Computed values

YInSe₃ (Pnma) by r2SCAN+rVV10 -> formation enthalpy -1.36 eV atom⁻¹
ε-Au₃In by DFT (r2SCAN) -> formation enthalpy -0.14 eV atom⁻¹
magnesium hafnate (R3c) by r2SCAN+rVV10 -> formation enthalpy -3.49 eV atom⁻¹
titanium monosulfide (P-6m2) by DFT (r2SCAN) -> formation enthalpy -1.65 eV atom⁻¹; vs experiment: TiS (P63/mmc): formation enthalpy -269.8 kJ/mol (thermochemical tables of Kubaschewski et al.)
PbCu2CdTe3Se (Cm) by r2SCAN+rVV10 -> formation enthalpy -0.23 eV atom⁻¹
Ge₃Te₄ (R-3m) by r2SCAN+D4 -> formation enthalpy -0.02 eV atom⁻¹
Pr2NBr2F (Ibam) by optB86b-vdW -> formation enthalpy -2.43 eV atom⁻¹
Sr2Pt2Cu (Immm) by DFT (r2SCAN) -> formation enthalpy -0.72 eV atom⁻¹
NaLaTa2O7 (I-4m2) by hybrid DFT (HSE06) -> formation enthalpy -3.03 eV atom⁻¹
Sr4PdO6 (R-3c) by DFT (r2SCAN) -> formation enthalpy -2.44 eV atom⁻¹
CsV₂I₆ (P-31m) by DFT (r2SCAN) -> formation enthalpy -0.99 eV atom⁻¹
ordered ZnGeAs₀.₅P₁.₅ (C2) by DFT (r2SCAN) -> formation enthalpy -0.27 eV atom⁻¹
CaVO₂ (I4₁/amd) by DFT (r2SCAN) -> formation enthalpy -2.67 eV atom⁻¹
Hf3CuO (Cmcm) by DFT (r2SCAN) -> formation enthalpy -1.21 eV atom⁻¹
Pr₂Cu₂Sn₃ (Cmcm) by DFT (r2SCAN) -> formation enthalpy -0.59 eV atom⁻¹
RbSbTeO6 (Imma) by DFT (r2SCAN) -> formation enthalpy -1.52 eV atom⁻¹